Q: What does HSE06@PBE give for the w-aluminum nitride(10-10) surface (film thickness 10.8 Å)?
A: The calculated minimum direct band gap is 4.026 eV.
Experimentally, bulk AlN (2H, P63mc) has a band gap of 6.2 eV (direct).

Task: estimate the HSE06@PBE result for the SrCa2F6(10-10) surface in No. 164 (film thickness 13.6 Å).
Answer: calculated minimum direct band gap 7.790 eV

Task: estimate the HSE06@PBE result for P-gold(I) bromide.
Answer: calculated minimum direct band gap 2.454 eV

Task: estimate the HSE06 result for the (001) surface of galena (PbS) in Fm-3m (11.8 Å film).
Answer: calculated minimum direct band gap 1.786 eV
As measured, bulk PbS (rocksalt, Fm-3m) has a smallest direct gap of 0.41 eV (300 K, direct).

Task: estimate the PBE0@PBE result for a sheet of 1T-SnSe2 in P-3m1 (5 layers).
Answer: calculated minimum direct band gap 2.130 eV
When bulk SnSe2 (CdI2 type, P-3m1) is measured, the smallest direct gap is 1.97 eV (single crystal, 77 K, allowed direct transitions, optical absorption edge).

Task: estimate the LDA result for cesium hexafluorozirconate in No. 164.
Answer: calculated minimum direct band gap 7.146 eV

Task: estimate the rSCAN result for a free-standing 2D crystal of 3R-molybdenum disulfide (3-layer stack).
Answer: calculated minimum direct band gap 1.657 eV

Task: estimate the PBE0@PBE result for a free-standing 2D crystal of SnGe3I8 in No. 166 (3-layer stack).
Answer: calculated minimum direct band gap 3.268 eV

Q: What does PBE0@PBE give for the GeSiO4(110) surface in No. 20 (film thickness 5.0 Å)?
A: The calculated minimum direct band gap is 7.121 eV.

Q: What does LDA give for a free-standing 2D crystal of zirconium oxysulfide in No. 156 (2-layer stack)?
A: The calculated minimum direct band gap is 0.428 eV.

Q: What does PBE give for the InAlN2(010) surface in No. 26 (film thickness 5.8 Å)?
A: The calculated minimum direct band gap is 1.363 eV.
Measurements on Al0.5In0.5N (alloy, wurtzite, P63mc) find an optical gap of 2.56 eV (film, sputtered on sapphire, degenerate n-type 10^20-10^21 cm-3, Burstein-Moss shifted).

Q: What does vdW-DF-cx give for a free-standing 2D crystal of In3Se2S in No. 8 (2-layer stack)?
A: The calculated minimum direct band gap is 1.177 eV.

Q: What does HSE06@PBE give for the Ga3AlP3As(010) surface in No. 8 (film thickness 5.9 Å)?
A: The calculated minimum direct band gap is 1.293 eV.

Task: estimate the HSE06@PBE result for Ga2AlP3 in No. 156.
Answer: calculated minimum direct band gap 2.618 eV

Q: What does PBE give for a free-standing 2D crystal of CdI2-type platinum diselenide (2-layer stack)?
A: The calculated minimum direct band gap is 0.794 eV.

Task: estimate the HSE03 result for the TiPdSi(110) surface in No. 216 (film thickness 10.3 Å) (remark: doubtful: the step to a band edge, which was taken from another method's bands, may not hold here).
Answer: calculated minimum direct band gap 0.543 eV

Q: What does HSEsol give for a free-standing 2D crystal of SnSb2Te4 in No. 166 (2-layer stack)?
A: The calculated minimum direct band gap is 0.557 eV.

Task: estimate the LDA result for the GeSiN2O(100) surface in No. 4 (film thickness 19.2 Å).
Answer: calculated minimum direct band gap 3.010 eV

Task: estimate the HSE06 result for a (110)-oriented slab of BaMg2N2 (ca. 11 Å thick, in the ordered crystal's own setting, outermost Ba sites occupied by Sr).
Answer: calculated minimum direct band gap 0.485 eV

Task: estimate the SCAN result for the ZrSSe(110) surface in No. 74 (film thickness 10.7 Å).
Answer: calculated minimum direct band gap 0.880 eV

Task: estimate the PBEsol result for Hg2Zn3S4Se in Imm2.
Answer: calculated minimum direct band gap 0.454 eV

Q: What does HSE06@PBE give for the (100) surface of perovskite NaSbO3 in Pnma (5.5 Å film)?
A: The calculated minimum direct band gap is 2.973 eV.
Measurements on bulk NaSbO3 (ilmenite, R-3) find a band gap of 3.6 eV.

Task: estimate the HSE06 result for the (11-20) surface of MgZnSe2 in P3m1 (4.1 Å film).
Answer: calculated minimum direct band gap 3.908 eV

Task: estimate the HSE06@PBE result for the (001) surface of Ruddlesden-Popper Ba2PbO4 in I4/mmm (6.7 Å film).
Answer: calculated minimum direct band gap 2.998 eV

Task: estimate the HSE06 result for the GaAlAs2(11-20) surface in No. 156 (film thickness 4.0 Å).
Answer: calculated minimum direct band gap 2.636 eV

Q: What does PBE give for the orthorhombic barium fluoride(010) surface (film thickness 6.2 Å)?
A: The calculated minimum direct band gap is 5.588 eV.
In experiments on bulk BaF2 (fluorite, Fm-3m), the smallest direct gap is 11.0 eV (single crystal, Γ15-Γ1 interband transition, above exciton peak, reflection spectra).

Task: estimate the SCAN result for the (11-20) surface of SnSi3 in P3m1 (4.1 Å film, hydrogen-capped).
Answer: calculated minimum direct band gap 3.263 eV

Task: estimate the HSE06 result for the Al2NP(11-20) surface in No. 156 (film thickness 7.0 Å).
Answer: calculated minimum direct band gap 2.396 eV

Task: estimate the HSE06@PBE result for the AlInO3(11-20) surface in No. 161 (film thickness 7.7 Å).
Answer: calculated minimum direct band gap 3.301 eV

Q: What does PBEsol give for the θ-alumina(100) surface in No. 12 (film thickness 17.2 Å)?
A: The calculated minimum direct band gap is 4.491 eV.
As measured, bulk Al2O3 (α (corundum), R-3c) has a band gap of 9.0 eV (approximate value).

Q: What does HSE06@PBE give for InGaSe2 in No. 160?
A: The calculated minimum direct band gap is 0.913 eV.

Q: What does LAK give for WZ indium arsenide?
A: The calculated minimum direct band gap is 0.645 eV.
When InAs (wurtzite, P63mc) is measured, the band gap is 0.48 eV (nanostructure, 10 K, polarized photocurrent spectroscopy).